First-principles data

| crystal | space group | system | method | remark | volume [Å³/atom] | observed |
|---|---|---|---|---|---|---|
| Pb2SSe | No. 129 | - | rev-vdW-DF2 | - | 27.9 | - |
| GeSi2N4 | R3m | - | GFN1-xTB (tight binding) | - | 9.4 | - |
| PtNiAlAs | No. 31 | - | DFT-PBE | - | 15.2 | - |
| InGa3O6 | No. 146 | +1.2% uniaxial strain along [0001] | GFN1-xTB (tight binding) | - | 11.1 | - |
| CaCu5-type SrCu5 | P6/mmm | - | RPBE | - | 17.1 | volume 16.21 Å³/atom (diffraction) |
| Sc3InN4 | No. 11 | +1.5% uniaxial strain along [100] | DFT-r2SCAN | - | 11.9 | - |
| SnC | P63/mmc | - | MACE-MPA-0 (machine-learned potential) | doubtful: it relaxed to a cell whose proportions differ from the given one's by over 8% | 15.1 | - |
| Li3Sb | P4/mmm | - | DFT-PBEsol | - | 17.9 | Li3Sb (Fm-3m): volume 17.75 Å³/atom (diffraction) |
| Al2GaP2As | P3m1 | -1% uniaxial strain along [11-20] | MACE-MPA-0+D3(BJ) (machine-learned potential) | - | 20.9 | - |
| ZrTaSi | No. 62 | - | MACE-MPA-0 (machine-learned potential) | - | 17.9 | - |
| GeCS4 | No. 82 | - | MACE-MPA-0 (machine-learned potential) | - | 20.5 | - |
| LaScNiO4 | No. 107 | at 6 GPa | MACE-MPA-0 (machine-learned potential) | - | 11.9 | - |